Simulation summary

Compound & Symmetry & System & Theory & Remark & Result & experiment \\
\hline
rhombohedral Co$_3$NiSi$_4$ & R3 & -3% biaxial strain in the (0001) plane & GGA-PBEsol & - & lattice parameter a 6.029 Å; unit cell dimension c 7.847 Å; ρ$_{calc}$ 7.015 g/cm^3; average nearest-neighbor distance 2.269 Å; shortest bond length from Si to its first coordination sphere 2.255 Å; longest Si bond length in the first coordination shell 2.779 Å & - \\
Li3In & I4/mmm & - & GGA-PBE & - & enthalpy of formation -0.23 eV/atom & - \\
cubic RbNbF$_3$ & Pm$\bar{3}$m & at 16 GPa & GGA-PBEsol & - & density of states within about 0.2 eV of the Fermi energy 0.955 states/eV per atom & - \\
monoclinic MgZnO$_2$ & Pm & - & PET-MAD-S 1.6 (machine-learned potential) & - & volume 11.8 Å^3/atom & - \\
rhombohedral YAlO$_3$ (yttrium orthoaluminate) & R$\bar{3}$c & on the lattice of InAlO3 & GGA-PBE & - & average nearest-neighbor distance 1.965 Å; avg. NN distance at the Y site (3 neighbors) 2.229 Å & - \\
Cr3O & P-31c & -1.2% uniaxial strain along [0001] & GGA-PBE & - & density of states within about 0.4 eV of the Fermi energy 1.110 states/eV per atom & - \\
orthorhombic GdRu$_2$Zn$_{10}$ & Cmcm & - & PBE+U & - & enthalpy of formation -0.16 eV/atom & - \\
trigonal Cr$_2$WMoN$_4$ & P3m1 & -3.6% biaxial strain in the (0001) plane & PET-OMat-S (machine-learned potential) & - & volume 8.8 Å^3/atom & - \\
AsFe2SbO6 & R3m & - & MACE-MPA-0 (machine-learned potential) & not the ground state; without LO-TO splitting & maximum zone-center phonon frequency (no LO-TO splitting) 695 1/cm & - \\
Bi2ScAlO6 & P4/mmm & at 8 GPa & PET-OMAD-S (machine-learned potential) & - & volume 11.3 Å^3/atom & - \\
hexagonal Cd$_2$SSe & P$\bar{6}$m2 & -1.2% biaxial strain in the (0001) plane & GGA-PBEsol & - & softest optical mode frequency at q = 0 (negative if unstable) 62.94 1/cm & - \\
CoNiAl & F-43m & on the lattice of CoCuAl & LAK & - & net magnetization 0.77 μB/atom & - \\
rhombohedral CaPbPt$_3$O$_8$ & R3m & - & GGA-PBE & doubtful & hole effective mass (harmonic mean over directions) 1.510 m_0 & - \\
orthorhombic In$_3$GaP$_4$ & Pmm2 & - & r²SCAN & - & hole effective mass (harmonic mean over directions) 0.189 m_0 & - \\
hexagonal WSbI & P$\bar{6}$m2 & at 3 GPa & rev-vdW-DF2 & - & volume 23.0 Å^3/atom & - \\
hexagonal CaZnGeSb$_2$ & P$\bar{6}$m2 & - & PET-MAD-S 1.6 (machine-learned potential) & - & enthalpy of formation -0.32 eV/atom & - \\
PdCrO2 & C2/m & +3% uniaxial strain along [010], other dimensions held & LDA & - & average nearest-neighbor distance 1.949 Å; shortest bond length from Cr to its first coordination sphere 1.934 Å; longest Cr bond length in the first coordination shell 1.953 Å & - \\
β-nickel monoaluminide & - & +2% uniaxial strain along [111] & PW91 & - & volume 12.2 Å^3/atom & unstrained NiAl (Pm-3m): volume = 11.96 Å³/atom (diffraction) \\
tetragonal Lu$_6$ZnInC$_2$ & P4/mmm & - & PET-MAD-S 1.6 (machine-learned potential) & - & enthalpy of formation -0.60 eV/atom & - \\
TiHfCN & R3m & - & WC & - & density of states within about 0.2 eV of the Fermi energy 0.307 states/eV per atom; average Fermi velocity 6.443 10⁵ m/s & - \\
trigonal PbSi$_2$CGe$_2$ & P3m1 & - & r²SCAN & - & density of states within about 0.2 eV of the Fermi energy 0.220 states/eV per atom & - \\
GeBi2Te4 & - & sheet, +1.6% biaxial strain in its plane & GGA-PBEsol & doubtful & electron affinity (EA) 5.09 eV & - \\
paraelectric lithium niobate & - & - & HSE06@PBE & - & calculated band gap 4.56 eV & LiNbO3 (R3c): band gap = 3.76 eV (powder, diffuse reflectance) \\
rhombohedral Mg$_2$SnGeO$_6$ & R3 & +1% uniaxial strain along [11-20] & GGA-PBE & - & strain energy 0.797 meV per atom; uniaxial stress σ (positive in tension) 2.467 GPa & - \\